Crystal, Space group, Case, Theory, Remark, Result, experiment
CuHg2AlS4, "I-42m, #121", -, r2SCAN, without LO-TO splitting, maximum zone-center phonon frequency (no LO-TO splitting) 412 cm⁻¹, -
Ga5P4Sb, Imm2, -, PET-MAD-S 1.6 (machine-learned potential), without LO-TO splitting, maximum zone-center phonon frequency (no LO-TO splitting) 375 cm⁻¹, -
L12 CrPd3, -, shear strain of +6.75% between the [110] and [001] directions, HSEsol, not the ground state, average DOS within approximately ±0.2 eV of the Fermi level 0.629 states/eV per atom; DOS spin polarization near E_F 41.91 %; largest single-site spin moment (m_max) 3.589 μB; E(ε) − E(0) -1.687 meV per atom; shear stress component 5.867 GPa, -
Ca2BaTe3, "P-3m1, #164", same cell size and shape as Ca2PbTe3, PBEsol, -, calculated E_gap 0.99 eV, -
Na4CdN2, R-3m, -, r2SCAN, -, conduction-band effective mass 0.22 m_e, -
α-silver gallium oxide, -, "under uniaxial strain of +3% in the [1-100] direction, other dimensions fixed", BLYP+D3(BJ), -, E(ε) − E(0) 7.148 meV per atom; σ_uniaxial (tensile > 0) 5.985 GPa, -
MgLaZn, P-62m, -, BEEF-vdW, -, atomic volume 25.8 Å³ per atom, -
h-BN, P63/mmc, "+1.5% uniaxial strain along [1-100], other dimensions held", HSE06, -, calculated E_gap 5.42 eV, "unstrained BN (hexagonal (hBN), P63/mmc): optical gap 5.9 eV (electron energy loss spectroscopy)"
Hg2ZnSeTe2, "Imm2, #44", "under uniaxial strain of -3.6% in the [100] direction, other dimensions fixed", LDA, -, E(ε) − E(0) 10.26 meV per atom; σ_uniaxial (tensile > 0) -3.097 GPa, -
RhAl6Ge2, "P-62m, #189", -, LDA, -, average DOS within approximately ±0.2 eV of the Fermi level 0.205 states/eV per atom, -
Ta3Ti2CN4, "P-6m2, #187", -, r2SCAN, -, average DOS within approximately ±0.2 eV of the Fermi level 0.321 states/eV per atom; DOS spin polarization near E_F 44.46 %; largest single-site spin moment (m_max) 0.433 μB, -
CdZn3S4, "Amm2, #38", "+1.6% biaxial strain parallel to (001), zero out-of-plane strain", PBEsol, -, lowest zone-centre optic mode frequency (negative when imaginary) 53.67 cm⁻¹; mean high-frequency relative permittivity 6.228; long-wavelength refractive index n_∞ averaged over polarisation directions 2.496, -
InAl2NSb2, "Cm, #8", same cell size and shape as InGa2NSb2, HSE03, -, calculated E_gap 0.00 eV, -
Ti3S3Se2Te, "Cm, #8", -, HSE06+D3(BJ), -, calculated E_gap 0.00 eV, -
Ba2SrWO6, "C2/m, #12", -, r2SCAN, without LO-TO splitting, maximum zone-center phonon frequency (no LO-TO splitting) 812 cm⁻¹, -
In2Al2NAs3, P3m1, -, GFN1-xTB (tight binding), -, atomic volume 21.2 Å³ per atom, -
Sc3CoIn2, "P4/mmm, #123", (110)-plane biaxial strain: -1.2%, BEEF-vdW, doubtful, average DOS within approximately ±0.2 eV of the Fermi level 0.469 states/eV per atom, -
CaHOF, "R3m, #160", "+1.6% biaxial strain parallel to (0001), zero out-of-plane strain", r²SCAN+D4, -, E(ε) − E(0) 3.045 meV per atom; half-trace of the in-plane stress tensor (compression negative) 2.184 GPa, -
tantalum diboride (TaB2), "R-3m, #166", -, PET-OMAD-S (machine-learned potential), -, atomic volume 10.2 Å³ per atom, TaB2 (P6/mmm): volume 8.90 Å³/atom (diffraction)
Ag2AlF5, "Immm, #71", -, PET-MAD-S 1.6 (machine-learned potential), -, "VRH shear modulus G 22.83 GPa; VRH-averaged elastic modulus E 62.09 GPa; ν (Hill average) 0.360; polycrystalline longitudinal elastic wave velocity v_l 4.379 km/s; speed of sound (shear waves, polycrystal) 2.050 km/s; Debye temperature (elastic) 292.9 K", -
TaTi3, I4/mmm, on the lattice of TaAl3, r2SCAN, -, mean nearest-neighbor separation 2.712 Å; average distance from the Ti site to its 12 nearest neighbors 2.813 Å, -
Rb3BiF6, R3, -, SCAN+rVV10, -, atomic volume 21.1 Å³ per atom, -
VW2, I4/mmm, +4.5% shear strain between [001] and [110], optB88-vdW, without LO-TO splitting, maximum zone-center phonon frequency (no LO-TO splitting) 303 cm⁻¹, -
Pb3SnS4, "C2/m, #12", (001)-plane biaxial strain: -0.75%, SevenNet-l3i5 (machine-learned potential), -, E(ε) − E(0) 0.834 meV per atom; half-trace of the in-plane stress tensor (compression negative) -0.672 GPa, -
CrAlSe3, "Cmc2_1, #36", -, r2SCAN, doubtful: it includes the strain energy of another functional's geometry, ΔH_f -0.93 eV per atom, -
AgGaGeO4, I-4, -, MACE-MPA-0 (machine-learned potential), -, "elastic modulus C44 23.96 GPa; ν (Hill average) 0.331; polycrystalline longitudinal elastic wave velocity v_l 4.188 km/s; speed of sound (shear waves, polycrystal) 2.104 km/s; Debye temperature (elastic) 281.5 K", -
Zr4Ti2AgIn, "Pm, #6", -, r2SCAN, -, ΔH_f -0.11 eV per atom, -
Ta4Pd, "I4/mmm, #139", -, HSE06, -, calculated E_gap 0.00 eV, -
Hf3C2F, "P-3m1, #164", -, r²SCAN-L, -, ΔH_f -1.33 eV per atom, -
Zn2Si2Bi3Sb, C2, -, r2SCAN, -, atomic volume 29.8 Å³ per atom, -
TiTaAl, "P6_3/mmc, #194", -, PBEsol, -, ρ(300 K) 27.9 μΩ cm, -
CsKScBiS4, P2/m, -, r²SCAN+D3(BJ), -, lowest zone-centre optic mode frequency (negative when imaginary) 50.24 cm⁻¹; mean high-frequency relative permittivity 6.079; long-wavelength refractive index n_∞ averaged over polarisation directions 2.466, -